{"compound": "AuBSi", "space_group": "No. 194", "system": "at the lattice parameters of AgBSi", "method": "LDA", "calculated band gap [eV]": 0.00}
{"compound": "Ru4Ge3Si", "space_group": "No. 146", "system": "-2.25% isotropic strain within the (0001) plane", "method": "PBEsol", "volume [Å³ per atom]": 13.4}
{"compound": "TaNbS5", "space_group": "No. 6", "method": "r²SCAN+rVV10", "density of states within about 0.2 eV of the Fermi level [states/eV per atom]": 0.531}
{"compound": "PdZnPb8", "space_group": "No. 21", "system": "+2.4% isotropic strain within the (010) plane", "method": "PET-OMAD-S (machine-learned potential)", "energy relative to the unstrained cell [meV/atom]": 4.824, "mean in-plane stress, positive in tension [GPa]": 1.152}
{"compound": "tetragonal BaTiO3", "space_group": "No. 99", "system": "+1.6% isotropic strain within the (110) plane", "method": "r²SCAN", "remark": "doubtful", "lattice constant c [Å]": 4.148, "shortest distance from O to its first shell of neighbours [Å]": 1.827, "longest distance from O to its first shell of neighbours [Å]": 2.320, "lab value": "unstrained BaTiO3 (tetragonal perovskite, P4mm): a = 3.994, c = 4.033 Å (XRD)"}
{"compound": "SnSi3", "space_group": "No. 160", "method": "GFN1-xTB (tight binding)", "volume [Å³ per atom]": 24.1}
{"compound": "BaSrHf2O6", "space_group": "Amm2", "method": "PBE0", "calculated smallest direct gap [eV]": 6.291}
{"compound": "CuPt-type InGaP2", "method": "PET-OMat-S (machine-learned potential)", "remark": "without LO-TO splitting", "top optical phonon [cm⁻¹]": 339, "lab value": "InGaP2 (alloy, F-43m): highest zone-centre phonon 372 cm⁻¹ (infrared transmission)"}
{"compound": "CoRh", "space_group": "No. 187", "method": "PW91", "net moment [μB per atom]": 1.21}
{"compound": "PdNi", "space_group": "No. 187", "method": "PBE", "net moment [μB per atom]": 0.54}
{"compound": "TiZr2SiO8", "space_group": "No. 35", "method": "HSEsol", "calculated smallest direct gap [eV]": 3.669}
{"compound": "Li5SbO", "space_group": "No. 216", "method": "PBE0@PBE", "calculated band gap [eV]": 2.11}
{"compound": "RbAgI2", "space_group": "P-3m1", "system": "at 2 GPa", "method": "PBEsol", "remark": "without LO-TO splitting", "top optical phonon [cm⁻¹]": 114}
{"compound": "reidite (ZrSiO4)", "system": "-1% isotropic strain within the (100) plane", "method": "PBEsol", "lattice constant c [Å]": 10.36, "density [g/cm³]": 5.243, "mean distance to the nearest neighbour [Å]": 1.737, "shortest distance from O to its first shell of neighbours [Å]": 1.655, "longest distance from O to its first shell of neighbours [Å]": 1.658, "strain normal to the (100) plane [%]": 0.832, "lab value": "unstrained ZrSiO4 (scheelite type, I41/a): density 5.19 g/cm³; unstrained ZrSiO4 (scheelite, I41/a): c = 10.45 Å"}
{"compound": "V3Mn3Sn2", "space_group": "No. 38", "system": "+0.8% isotropic strain within the (001) plane", "method": "PBEsol", "longest distance from Mn to its first shell of neighbours [Å]": 2.823, "strain normal to the (001) plane [%]": -0.764}
{"compound": "Bi3Sb5", "space_group": "R3m", "system": "-1.5% biaxial strain in the (0001) plane", "method": "PBEsol", "volume [Å³ per atom]": 31.4}
{"compound": "CdMgBr2I2", "space_group": "No. 25", "method": "PBE+D3(BJ)", "remark": "doubtful", "hole mass (harmonic mean over directions) [m_e]": 1.281}
{"compound": "In6Se5S", "system": "free-standing 2D crystal", "method": "HSE06@PBE", "calculated band gap [eV]": 2.16}
{"compound": "hcp Zr", "system": "pressurized to 8 GPa", "method": "PW91", "resistivity times mean free path, ρλ (in the basal plane) [10⁻¹⁶ Ω m²]": 12.53, "resistivity times mean free path, ρλ (along c) [10⁻¹⁶ Ω m²]": 7.819}
{"compound": "cubic PbTiO3", "space_group": "Pm-3m", "method": "LDA", "remark": "without LO-TO splitting", "top optical phonon [cm⁻¹]": 509, "lab value": "PbTiO3 (tetragonal, P4mm): highest zone-centre phonon 794 cm⁻¹ (single crystal, A1(LO3) mode, Raman)"}
{"compound": "HfZr2CN2", "space_group": "C2", "system": "C2 order with 50% unlike pairs", "method": "PBE", "density of states within about 0.4 eV of the Fermi level [states/eV per atom]": 0.272, "energy relative to the Imm2 order [meV/atom]": -2.611}
{"compound": "Si3CGe2", "space_group": "No. 8", "system": "+1% isotropic strain within the (010) plane", "method": "PET-OMat-S (machine-learned potential)", "energy relative to the unstrained cell [meV/atom]": 2.202, "mean in-plane stress, positive in tension [GPa]": 1.996}
{"compound": "Zr3CN2", "space_group": "No. 12", "system": "uniaxial strain ε = +2% along [100]", "method": "PBE", "longest distance from C to its first shell of neighbours [Å]": 2.350, "mean transverse strain [%]": -0.454}
{"compound": "TiAl", "space_group": "No. 187", "method": "LDA", "density of states within about 0.2 eV of the Fermi level [states/eV per atom]": 1.226, "mean Fermi velocity [10⁵ m/s]": 2.981}